DFT results

LiF by r²SCAN -> formation energy -3.17 eV per atom [expt.: formation enthalpy -616 kJ/mol (298 K)]
anatase-type ZrO2 (I41/amd) by r²SCAN -> calculated least direct gap 4.70 eV [expt.: ZrO2 (monoclinic, P21/c): smallest direct gap 5.3 eV (electron energy loss spectroscopy)]
SrGaSi (P-6m2) by isotropic Eliashberg theory in PBEsol -> superconducting temperature by isotropic Eliashberg theory 7.5 K
Tc6CoGe (P-6m2) by anisotropic Eliashberg theory in PBEsol -> superconducting temperature by anisotropic Eliashberg theory 7.1 K
LiBaCaAu (Pmmn) by PBE -> net magnetic moment 0.00 μB per atom
K4BaP2Se (I4/mcm) by r2SCAN+rVV10 -> density 2.92 g/cm³, energy above competing phases 62 meV/atom, cohesive energy 2.87 eV/atom
GaWN3 (Cc) by r²SCAN -> density 5.92 g/cm³, energy above competing phases 223 meV/atom, cohesive energy 5.36 eV/atom
ZrCl3 (R-3c) by optB86b-vdW -> volume 27.3 Å³ per atom [expt.: ZrCl3 (C2/m): volume 40.84 Å³/atom (diffraction)]
K2SeS4 (C2/m) by r2SCAN+rVV10 -> static dielectric constant 35.4
CdInGaTe4 (I-4) by r2SCAN+rVV10 -> static dielectric constant 11.6
SrSnS2 (Pm) by r²SCAN -> formation energy -1.46 eV per atom
Ca3Th5P4 (R-3m) by r²SCAN -> formation energy -1.06 eV per atom
Li3VF6 (C2/m) by r2SCAN+U -> volume 10.3 Å³ per atom [expt.: Li3VF6 (C2/c): volume 10.46 Å³/atom (diffraction)]
LaCuIn (P-62m) by r²SCAN -> formation energy -0.46 eV per atom
Pd2CuAgH2 (Cmmm) by PBEsol with the coupling to phonons -> Sommerfeld coefficient γ 3.28 mJ/(mol K²)
GaAlSiO4 (Pna21) by r²SCAN -> density 3.11 g/cm³, energy above competing phases 117 meV/atom, cohesive energy 5.82 eV/atom
HNO3 (Cmc21) by HSE06 -> calculated band gap 5.52 eV
La2MgO4 (P42/ncm) by r²SCAN -> volume 13.8 Å³ per atom
Ba3In2N4 (C2/c) by HSE06, on the structure from r2SCAN, of the electrons alone, at long wavelengths -> refractive index in HSE06 2.552, birefringence in HSE06 0.131
Mn3GeH (Pm-3m) by r²SCAN -> formation energy -0.14 eV per atom
LiMgIr (P63/mmc) by PBEsol -> formation energy -0.19 eV per atom
YCoAl5 (P4/mmm) by PBEsol -> phonon-limited resistivity at 300 K along the best direction 7.71 μΩ cm, ratio of the highest to the lowest resistivity by direction 2.86, phonon-limited resistivity at 77 K by Ziman's formula 0.98 μΩ cm, rise of the phonon-limited resistivity with temperature at 300 K 0.39 % per K, Drude lifetime of the electrons at 300 K 24.3 fs, plasma energy in PBEsol 4.52 eV
(HF)2(NF3) (Cm) by r2SCAN+D3 -> density 1.72 g/cm³, energy above competing phases 21 meV/atom
Y2O2(CN2) (P-3m1) by r2SCAN+rVV10 -> static dielectric constant 10.7